First-principles data

Q: What does r2SCAN give for WNiP in P-62m (uniaxial strain ε = -2.4% along [0001])?
A: The cell volume per atom is 12.1 Å^3/atom.

Task: estimate the r2SCAN result for ordered Hf<sub>0.75</sub>Zr<sub>0.25</sub>O<sub>2</sub> in R-3m.
Answer: cell volume per atom 10.7 Å^3/atom

Task: estimate the r2SCAN result for MgErCu<sub>2</sub> in Fm-3m (remark: not the ground state).
Answer: cell volume per atom 17.6 Å^3/atom

Measurements on C30H18 (P21/c) at ambient pressure find a volume of 9.30 Å³/atom (100 K, diffraction).
Task: estimate the rVV10 result for C<sub>30</sub>H<sub>18</sub> in P2<sub>1</sub>/c (2 GPa).
Answer: cell volume per atom 8.3 Å^3/atom

Task: estimate the HSE06 result for Ta<sub>3</sub>TiW<sub>2</sub>Pt<sub>2</sub> in I4mm.
Answer: cell volume per atom 16.5 Å^3/atom

Q: What does SevenNet-0 (machine-learned potential) give for KLa2NbO6 in C2/m?
A: The cell volume per atom is 16.2 Å^3/atom.

Task: estimate the HSE06 result for HfVO<sub>4</sub> in C2/m.
Answer: cell volume per atom 12.9 Å^3/atom

Task: estimate the PBEsol result for Ta<sub>5</sub>V<sub>2</sub> in R-3m.
Answer: cell volume per atom 16.4 Å^3/atom

Q: What does r2SCAN give for CsHg2AlTe4 in I222?
A: The cell volume per atom is 40.2 Å^3/atom.

Task: estimate the PBEsol result for TaGe in Cmmm.
Answer: cell volume per atom 18.8 Å^3/atom

Q: What does r2SCAN give for NaYCo<sub>4</sub>O<sub>8</sub> in F-43m ((001) biaxial strain, ε = -3%)?
A: The cell volume per atom is 10.3 Å^3/atom.

Q: What does r2SCAN give for Ga<sub>2</sub>AlN<sub>2</sub>P in P3m1?
A: The cell volume per atom is 13.8 Å^3/atom.

Task: estimate the PBEsol result for Sr<sub>2</sub>Ni<sub>3</sub>Ag<sub>4</sub> in Fmmm.
Answer: cell volume per atom 17.9 Å^3/atom

Task: estimate the r2SCAN result for Hf2W2N3 in Imm2 (-2% biaxial strain in the (010) plane).
Answer: cell volume per atom 11.6 Å^3/atom

In the lab, BN (F-43m) shows a volume of 5.91 Å³/atom (diffraction).
Q: What does SevenNet-l3i5 (machine-learned potential) give for BN in P42/mnm?
A: The cell volume per atom is 6.2 Å^3/atom.

Q: What does PBEsol give for Co<sub>3</sub>Al<sub>2</sub> in R-3m?
A: The cell volume per atom is 12.3 Å^3/atom.

Q: What does PET-OMat-S (machine-learned potential) give for AlBiTe in Pnma?
A: The cell volume per atom is 33.8 Å^3/atom.

Q: What does rev-vdW-DF2 give for Pt<sub>3</sub>Se<sub>2</sub> in R32?
A: The cell volume per atom is 19.2 Å^3/atom.

As measured, Ta (P-421m) has a volume of 18.41 Å³/atom (diffraction).
Task: estimate the r2SCAN result for Ta in Pm-3n.
Answer: cell volume per atom 18.6 Å^3/atom

Task: estimate the PBEsol result for NaBa<sub>2</sub>O<sub>6</sub>At in Fm-3m (uniaxial strain ε = -3.6% along [001]).
Answer: cell volume per atom 14.8 Å^3/atom

Task: estimate the r2SCAN result for TaAlF5 in Immm (remark: doubtful: a missing or small moment may come from starting with too little spin, or none).
Answer: cell volume per atom 12.7 Å^3/atom

Q: What does HSE06 give for Ge3Si3N8 in C2?
A: The cell volume per atom is 10.3 Å^3/atom.

Q: What does PBEsol give for Mn<sub>2</sub>Hf<sub>2</sub>CSi<sub>2</sub> in I4/mmm (ferromagnetic (001) planes stacked antiferromagnetically)?
A: The cell volume per atom is 13.3 Å^3/atom.

In the lab, Ca3SnO (Pm-3m) at ambient pressure shows a volume of 22.59 Å³/atom (diffraction).
Task: estimate the r2SCAN50 result for antiperovskite Ca<sub>3</sub>SnO in Pm-3m (1 GPa).
Answer: cell volume per atom 21.9 Å^3/atom